Simulation summary

orthorhombic SnPbCSi in #25, m/n superlattice, m = 1, n = 1 by r2SCAN+D3(BJ) -> N(E) within ~0.4 eV of EF 0.191 states/eV per atom
Ni (nickel) by PBE+SOC -> N(E) within ~0.4 eV of EF 1.563 states/eV per atom, max. atomic spin moment ms 0.636 Bohr magnetons; vs measured: ordered moment = 0.6 μB (for Ni, reduced to saturation at 0 K)